First-principles data

At the GGA-PBEsol level, a neutral Kr interstitial in orthorhombic CsPbCl3 [Pnma] (40-atom cell) shows a calculated widest gap near the Fermi level of 2.372 eV and a calculated gap between filled and empty levels of 2.372 eV.
At the HSE level, a Te-on-As substitution in GaAlPAs [Pmm2] (doped with 10% tellurium) shows a calculated widest gap near the Fermi level of 1.750 eV and a calculated gap between filled and empty levels of 0.000 eV.
According to MN12-SX, a neutral Se vacancy (next to 3 Hg and 1 Zn) in Hg2ZnSe3 [P3m1] (24-atom supercell) has a calculated widest gap near the Fermi level of 0.681 eV and a calculated gap between filled and empty levels of 0.681 eV.
At the HSE level, Cd substituting for Pd in pyrite-type PdN2 [Pa-3] (12.5% Cd) shows a calculated widest gap near the Fermi level of 0.201 eV and a calculated gap between filled and empty levels of 0.000 eV.
According to r²SCAN, Ge substituting for Sc in thortveitite (Sc2Si2O7) [C2/m] (1 in 6) has a calculated widest gap near the Fermi level of 2.377 eV and a calculated gap between filled and empty levels of 0.838 eV.
According to HSE06@PBE, a Si-on-B substitution in Ba2MgB2O6 [R-3m] (doped with 25% silicon) has a calculated widest gap near the Fermi level of 1.972 eV, a calculated gap between filled and empty levels of 1.948 eV, a net spin moment of the cell of 1 μB and a largest spin moment on one atom of 0.196 μB.
At the HSE level, rock-salt MgSe [Fm-3m] shows a calculated widest gap near the Fermi level of 2.654 eV and a calculated gap between filled and empty levels of 2.654 eV. As measured, MgSe (zinc blende, F-43m) has a band gap of 4.05 eV (300 K).
According to HSE, a P-on-As substitution in Ca4AsS2Cl [I4/mmm] (1/4 substitution) has a calculated widest gap near the Fermi level of 2.274 eV and a calculated gap between filled and empty levels of 2.274 eV.
According to DSH, Hf2ZrS4Se2 [P3m1] has a calculated widest gap near the Fermi level of 1.476 eV and a calculated gap between filled and empty levels of 1.476 eV.
According to r²SCANh+SOC, HfZrPtSe6 [P3m1] has a calculated widest gap near the Fermi level of 0.598 eV and a calculated gap between filled and empty levels of 0.598 eV.
According to DD-r²SCANH, Cu2SiS3 [Cmc21] has a calculated widest gap near the Fermi level of 2.650 eV and a calculated gap between filled and empty levels of 2.650 eV. When Cu2SiS3 (Cc) is measured, the band gap is 2.56 eV (powder).
At the HSE06+D3(BJ) level, Hf3ZrS6Se2 [P3m1] shows a calculated widest gap near the Fermi level of 1.241 eV and a calculated gap between filled and empty levels of 1.241 eV.
According to HSE, neutral Te on the Zn site in Cd3ZnSe2Te2 [Amm2] (32-atom supercell) has a calculated widest gap near the Fermi level of 0.761 eV, a calculated gap between filled and empty levels of 0.761 eV, a net spin moment of the cell of 2 μB and a largest spin moment on one atom of 0.679 μB.
According to HSE, a Si-on-O substitution in AgNCO [Cmcm] (doped with 8.33% silicon) (remark: doubtful) has a calculated widest gap near the Fermi level of 0.886 eV. Measurements on undoped AgNCO (Cmcm) find an optical gap of 4.0 eV (optical).
At the r²SCAN+rVV10 level, ordered Ge0.75Si0.25 [Pm] shows a calculated widest gap near the Fermi level of 0.497 eV and a calculated gap between filled and empty levels of 0.497 eV.
At the LC-ωPBE+SOC level, a neutral Sn-on-Se antisite (site 2 of 5) in Pb3Sn3SSe5 [P3m1] (36-atom cell) shows a calculated widest gap near the Fermi level of 1.507 eV and a calculated gap between filled and empty levels of 1.507 eV.